Calculated properties

[MACE-MPA-0 (machine-learned potential)] FeMo (Pm-3m, #221): bulk modulus = 195 GPa
[r²SCAN] cesium hexachlorotitanate (Fm-3m, #225): calculated band gap = 2.56 eV [lab value: Cs2TiCl6 (Fm-3m): optical gap 2.54 eV (film, optical absorption onset)]
[PBE] InAlO3 (R32): volume = 10.9 Å³ per atom
[PBE+U] NiBi2SiO6 (R3, #146): mean electron mass = 0.60 electron masses
[PET-OMat-S (machine-learned potential)] ordered Mg0.5Cd0.5Ag (Fm-3m, #225): shear modulus (Hill average) = 21.16 GPa, Young's modulus (Hill average) = 57.51 GPa, elastic constant C11 = 75.76 GPa, elastic constant C12 = 64.21 GPa, elastic constant C44 = 46.40 GPa, Poisson's ratio (Hill average) = 0.359
[PBE] NbRu3O8 (Cmmm, #65), P = 4 GPa: lattice constant a = 6.645 Å, lattice constant b = 6.746 Å, lattice constant c = 5.765 Å, density = 6.736 g/cm³, mean distance to the nearest neighbour = 1.957 Å, shortest distance from Ru to its first shell of neighbours = 1.878 Å
[PBE] zincblende aluminum nitride (remark: doubtful: it includes the strain energy of another functional's geometry): energy of formation = -1.35 eV per atom [lab value: AlN (hexagonal, P63mc): formation enthalpy -318 kJ/mol, or -1.648 eV/atom (298 K)]
[SCAN] ordered MgZr0.5Ti0.5O3 (P4/mmm, #123), at 5 GPa, relaxed from the Cmmm structure: enthalpy relative to the P4/mmm structure = 0.000 meV/atom
[PBE+U] Na2Mn5O10 (P-1, #2): largest spin moment on one atom = 3.880 μB
[PBE] VMoB4 (Pmmm) (remark: doubtful: it includes the strain energy of another functional's geometry): energy of formation = -0.51 eV per atom
[PBEsol] cadmium telluride, (111)-plane biaxial strain: +3%: energy relative to the unstrained cell = 13.15 meV/atom, mean in-plane stress, positive in tension = 2.086 GPa
[MEAM (force field)] L10 iron palladium, P = 2.5 GPa: lowest optical phonon at the zone centre (negative if imaginary) = 133.2 cm⁻¹